When a Hf-on-Sb substitution in enargite-type Cu3SbS4 (1 in 4) is calculated with LDA (remark: doubtful: it includes the strain energy of another functional's geometry), the substitution energy is -3.80 eV.

When a Sn-on-Si substitution in tetragonal In6 N8 Si1 Zn1 in P-42m (1 in 4) is calculated with r²SCAN, the substitution energy is 2.86 eV.

When monoclinic H1 I1 Na2 S1 in P21/m is calculated with r²SCAN, the lattice constant a is 7.150 Å, the lattice constant b is 4.505 Å and the lattice constant c is 7.836 Å.

When an orthorhombic La1 Zn4(100) slab in Cmcm (6.2 Å film) is calculated with PBEsol (remark: doubtful), the density of states within about 0.2 eV of the Fermi level is 0.751 states/eV per atom.

We ran mBEEF on hexagonal O1 Sc3 in P63/mcm and found that its density of states within about 0.4 eV of the Fermi level is 1.002 states/eV per atom.

We ran r2SCAN+D3(BJ) on monoclinic O3 Ti1 W1 in C2/m and found that its volume is 10.5 Å³ per atom.

When a tetragonal Ag2 Ba1 Ga1 Ge1(100) slab in P4/nmm (9.1 Å film) is calculated with r²SCAN, the density of states within about 0.2 eV of the Fermi level is 0.596 states/eV per atom.

We ran PET-MAD-S 1.6 (machine-learned potential) on monoclinic B4 Nb3 V1 in Cm and found that its transverse speed of sound in a polycrystal is 5.156 km/s and its elastic Debye temperature is 762.5 K.

We ran PBEsol on a tetragonal Al2 In1 Ni3(101) slab in P4/mmm (11.1 Å film) and found that its density of states within about 0.2 eV of the Fermi level is 0.502 states/eV per atom.

We ran PBEsol+DMFT on a monoclinic Ba1 Co1 O8 Te2(100) slab in C2/m (4.2 Å film) and found that its largest lasting moment of a d shell in the paramagnet is 0.688 μB and its largest instantaneous moment of a d shell is 1.597 μB.

When a film, in (100) orientation, of Ba1 Bi1 In3 (about 7 Å thick, with Ga for the outermost In) is calculated with PBEsol, the work function is 3.24 eV.

We ran MACE-MPA-0 (machine-learned potential) on LiFeHfTiO6 in R3 and found that its elastic constant C44 is 44.07 GPa, its highest zone-centre vibration of the computed cell is 692.9 cm⁻¹, its energy of mixing from LiFeTi2O6 and LiFeHf2O6 in the R3 structure is 7.764 meV/atom, its Poisson's ratio (Hill average) is 0.299, its longitudinal speed of sound in a polycrystal is 5.767 km/s and its transverse speed of sound in a polycrystal is 3.089 km/s.

We ran r2SCAN+SOC on the (010) surface of Pt4Pd3 in Immm (5.9 Å film) and found that its density of states within about 0.2 eV of the Fermi level is 1.690 states/eV per atom.

When trigonal C1 Ga1 Mn1 V1 in P-3m1 is calculated with PBEsol+DMFT, the largest lasting moment of a d shell in the paramagnet is 1.586 μB and the largest instantaneous moment of a d shell is 2.393 μB.

We ran LAK on a trigonal Mg2 P2 Sr1(11-20) slab in P-3m1 (12.8 Å film) and found that its electron affinity is 2.35 eV.

When neutral Bi on the Ta site in orthorhombic Bi1 O4 Ta1 in Pnc2 (24-atom cell) is calculated with r²SCAN, the computed widest gap near the Fermi level is 1.619 eV and the computed gap between filled and empty levels is 1.619 eV. Experimentally, undoped Bi1 O4 Ta1 (P-1) has a band gap of 2.77 eV (powder, UV-visible diffuse reflectance).

We ran PET-OMat-S (machine-learned potential) on the (110) surface of SrCa2Ga in P4/mmm (5.3 Å film) and found that its surface energy is 0.40 J/m².

We ran RS-DDH on MgCu2SiSe4 in I-42m and found that its computed widest gap near the Fermi level is 1.845 eV and its computed gap between filled and empty levels is 1.845 eV.

When an orthorhombic Ir1 Ti1(010) slab in Cmcm (8.2 Å film) is calculated with r2SCAN+SOC (remark: doubtful: it includes the strain energy of another functional's geometry), the surface energy is 2.50 J/m².

When a sheet of TaMoSe4 in Pm (1 layer) is calculated with r2SCAN+D3(BJ), the density of states within about 0.2 eV of the Fermi level is 0.500 states/eV per atom.

When a Sc-on-Nb substitution in tetragonal Mo1 Nb1 W6 in P4/mmm (1 in 4) is calculated with MACE-MPA-0 (machine-learned potential), the substitution energy is 0.88 eV.

We ran r2SCAN+rVV10 on a monoclinic Se4 Sn3(001) slab in C2/m (18.6 Å film) and found that its surface energy is 0.56 J/m².

We ran HSE06 on a tetragonal Mn1 Rh2 Ti1(110) slab in P4/mmm (4.3 Å film) and found that its largest spin moment on one atom is 4.327 μB.

When a Bi-on-Ca substitution (site 3 of 3) in rhombohedral Ca3 Gd4 O9 in R3 (1 in 6) is calculated with r²SCAN (remark: doubtful: it includes the strain energy of another functional's geometry), the substitution energy is 5.13 eV.